DFT results

According to MACE-MPA-0 (machine-learned potential), MgLa (Pm-3m) (with the lattice vectors of MgY) (remark: without LO-TO splitting) has a highest-frequency Γ mode without LO–TO splitting of 230 cm⁻¹.
At the MACE-MPA-0 (machine-learned potential) level, EuPbTi₂O₆ (P4/mmm) (remark: without LO-TO splitting) shows a highest-frequency Γ mode without LO–TO splitting of 650 cm⁻¹.
At the PBE level, t-ZrO₂ (+3% biaxial strain parallel to (001), zero out-of-plane strain) (remark: without LO-TO splitting) shows a highest-frequency Γ mode without LO–TO splitting of 585 cm⁻¹. When unstrained ZrO2 (tetragonal, P42/nmc) is measured, the highest zone-centre phonon is 648 cm⁻¹ (powder, Raman spectroscopy).
According to PBE, marcasite-type RuP2 (Pnnm) (remark: without LO-TO splitting) has a highest-frequency Γ mode without LO–TO splitting of 493 cm⁻¹.